Ti3Co3GeSi2 [P-6, no. 174] was studied in MACE-MPA-0 (machine-learned potential) (remark: without LO-TO splitting), where its top zone-centre optical mode equals 410 cm^-1.

GeSi3O8 [C2, no. 5] ((001) biaxial strain, ε = -1.2%) was studied in SCAN, where its directional harmonic mean hole mass ⟨1/m_h*⟩⁻¹ equals 2.444 m0.

Within GGA-PBE, PtCoSi [P3m1, no. 156] is found to have a net magnetization of 0.2 μB/atom.

Within GGA-PBEsol, PdCoSi2 [P4mm] is found to have a theoretical band-gap energy of 0.0 eV.

TiNbN2 [C2/m] (-0.8% uniaxial strain along [100]) was studied in LDA, where its a-axis length equals 15.52 Å, its unit cell dimension b equals 3.016 Å, its unit cell dimension c equals 5.264 Å, its density equals 7.227 g/cm3, its mean nearest-neighbour distance equals 2.109 Å and its d_min(Ti–first shell) equals 2.070 Å.

Within GGA-PBEsol, BaCaSn2O6 [P4/mmm, no. 123] is found to have a mean atomic volume of 13 Å³/atom.

Within GGA-PBEsol, CdZn3Se3Te [Cm, no. 8] (-2.4% uniaxial deformation along [010]) is found to have a maximum first-shell Se–neighbour separation r_max of 2.599 Å and a mean lateral strain ε_lat of 0.729 %.

WTi3O8 [Cm, no. 8] ((001) biaxial strain, ε = -1.6%) was studied in LDA, where its maximum first-shell O–neighbour separation r_max equals 2.099 Å and its ε_⊥ (normal to the (001) plane) equals 1.104 %.

ZnSe [P4/nmm, no. 129] ((001) biaxial strain, ε = -3%) was studied in PBE+D3(BJ), where its ε_⊥ (normal to the (001) plane) equals 4.691 %.

YGaAs2 [P3m1, no. 156] (P = 4 GPa) was studied in GGA-PBE, where its a-axis length equals 4.163 Å, its unit cell dimension c equals 7.228 Å, its density equals 4.722 g/cm3, its mean nearest-neighbour distance equals 2.527 Å and its average distance from the Y site to its 4 nearest neighbors equals 2.714 Å.

Within GGA-PBEsol, B2 AuMg is found to have a density of 10.65 g/cm3, a mean nearest-neighbour distance of 2.819 Å, an a-axis length of 3.255 Å and an average distance from the Mg site to its 8 nearest neighbors of 2.819 Å. In the lab, AuMg (Pm-3m) shows a = 3.266 Å (CsCl type (B2)).

Within HSE, HfRuN2 [P4/mmm, no. 123] (remark: doubtful: the k-mesh, or the interpolation on it, may be too coarse) is found to have a net magnetization of 0.1 μB/atom.

R8 Si was studied in spline MEAM (force field) (remark: doubtful: this method may have relaxed the cell to another structure than the given one), where its mean atomic volume equals 17 Å³/atom. Experiment gives Si (Fd-3m) a volume of 20.02 Å³/atom (300 K, diffraction).

Within GGA-PBE, NiO [Fm-3m, no. 225] ((110) biaxial strain, ε = -3%) is found to have a density of 6.810 g/cm3, a mean nearest-neighbour distance of 2.043 Å, a d_min(O–first shell) of 2.043 Å, a maximum first-shell O–neighbour separation r_max of 2.113 Å and an ε_⊥ (normal to the (110) plane) of 3.518 %. As measured, unstrained NiO (Fm-3m) has a density of 6.69 g/cm³ (293 K).

delta-Al3Pd2 [P-3m1, no. 164] was studied in EAM (force field), where its mean atomic volume equals 18 Å³/atom.

An isolated sheet of WMoSe4 was studied in GGA-PBEsol, where its a-axis length equals 3.270 Å, its unit cell dimension b equals 5.664 Å, its mean nearest-neighbour distance equals 2.518 Å and its separation of the outermost nuclei along the surface normal equals 3.335 Å.

Within GGA-PBEsol, CuZn2GaS4 [I-42m, no. 121] (+0.75% uniaxial deformation along [001]) is found to have a wavenumber of the lowest-lying optical phonon at the Brillouin zone centre (negative if imaginary) of 88.14 cm^-1, a relative permittivity ε_r (electronic contribution, averaged over directions) of 7.192 and an isotropically averaged refractive index n(λ → ∞) of 2.682.

Within HSE03, Sr2TiSnO6 [P4/mmm, no. 123] is found to have a theoretical band-gap energy of 3.2 eV.

YSc6N7 [R-3m, no. 166] was studied in LDA (remark: doubtful: it includes the strain energy of another functional's geometry), where its enthalpy of formation equals -2.3 eV per atom.

Within PET-MAD-S 1.6 (machine-learned potential), TiSiC2 [P63mc, no. 186] is found to have a compression modulus of 178 GPa.

Within GGA-PBE, an isolated sheet of GeSnI4 (biaxially strained in plane by -0.75%) is found to have an E_vac − E_CBM of 3.9 eV.

cubic BaTiO3 [Pm-3m] (-0.8% biaxial strain in the (001) plane) was studied in PET-OMat-S (machine-learned potential), where its mean atomic volume equals 13 Å³/atom. When unstrained BaTiO3 (Pm-3m) is measured, the volume is 13.14 Å³/atom (298 K, diffraction).

Within GGA-PBEsol, BaSrHf2O6 [Fm-3m, no. 225] is found to have an a-axis length of 8.269 Å, a density of 7.964 g/cm3, a mean nearest-neighbour distance of 2.239 Å, a d_min(Sr–first shell) of 2.924 Å and a maximum first-shell Sr–neighbour separation r_max of 2.924 Å.

B2 AgLa was studied in GGA-PBEsol, where its mean atomic volume equals 26 Å³/atom. As measured, it has a volume of 26.58 Å³/atom (diffraction).

Within r²SCAN, KVS2 [R3m, no. 160] (at the lattice parameters of KVSe2) is found to have a largest on-site spin moment of 1.930 Bohr magnetons.

vacancy-ordered double perovskite Rb2WCl6 [Fm-3m, no. 225] was studied in GGA-PBEsol, where its compression modulus equals 14 GPa.

Within LDA, BaSrTiSnO6 [Pmm2, no. 25] is found to have a wavenumber of the lowest-lying optical phonon at the Brillouin zone centre (negative if imaginary) of 71.39 cm^-1.

Within vdW-DF-cx, NiAs-type NiTe [P63/mmc] is found to have a wavenumber of the lowest-lying optical phonon at the Brillouin zone centre (negative if imaginary) of 101.3 cm^-1.

ZnReS4 [P2/m, no. 10] was studied in GGA-PBEsol, where its density equals 6.326 g/cm3, its mean nearest-neighbour distance equals 2.290 Å, its a-axis length equals 4.726 Å, its unit cell dimension b equals 3.663 Å, its unit cell dimension c equals 5.760 Å and its lattice parameter β (conventional cell) equals 90.93 °.

Ge2SbScSe5 [P3m1, no. 156] was studied in r²SCAN (remark: doubtful: it includes the strain energy of another functional's geometry), where its enthalpy of formation equals -0.7 eV per atom.

Within GGA-PBE, AgAl3 [P4/mmm, no. 123] is found to have a density of 4.679 g/cm3, a mean nearest-neighbour distance of 2.860 Å, an a-axis length of 2.885 Å, a unit cell dimension c of 8.050 Å and an average distance from the Ag site to its 12 nearest neighbors of 2.864 Å.

BaSrRu2O6 [Amm2, no. 38] (+1.6% uniaxial deformation along [100]) was studied in GGA-PBEsol, where its DOS within ~0.2 eV of E_F equals 0.657 states/eV per atom, its E_strained − E_unstrained equals 2.372 meV/atom and its uniaxial stress σ (positive in tension) equals 4.006 GPa.